{"compound": "inverse perovskite PbBa3O", "space_group": "Pm-3m, No. 221", "method": "DFT-PBEsol", "length of lattice vector a [Å]": 5.450, "density [g/cm³]": 6.516, "average distance from each atom to its closest neighbor [Å]": 2.951, "observed": "a = 5.459 Å (diffraction)"}
{"compound": "CoCu2Al3", "space_group": "P4/mmm", "method": "DFT-PBE", "net magnetic moment μ [μB per atom]": 0.1}
{"compound": "MoSTe", "system": "2D form", "method": "HSE06@PBE", "calculated bandgap energy [eV]": 1.7}
{"compound": "BaTiO3", "space_group": "Amm2", "method": "DFT (LDA)", "remark": "doubtful", "direction-averaged hole mass mh (harmonic mean) [m₀]": 1.153}
{"compound": "tetragonal NbTiCa2O6", "space_group": "P4/mmm, No. 123", "method": "DFT (r2SCAN)", "density [g/cm³]": 4.322, "average distance from each atom to its closest neighbor [Å]": 2.098, "length of lattice vector a [Å]": 3.934, "cell length c [Å]": 7.869, "average of the 12 shortest interatomic distances from the Ca site [Å]": 2.786}
{"compound": "InN", "space_group": "P63/mmc", "method": "PBE0", "calculated minimum direct band gap [eV]": 1.102, "observed": "InN (P63mc): band gap 0.7 eV (approximate)"}
{"compound": "hexagonal AlN", "space_group": "P-6m2, No. 187", "method": "PBEsol+D3", "ΔE relative to the B1 phase [meV per atom]": 697.0}
{"compound": "ZrNb3Si2C6", "space_group": "P3m1", "method": "DFT-PBEsol", "calculated bandgap energy [eV]": 0.0}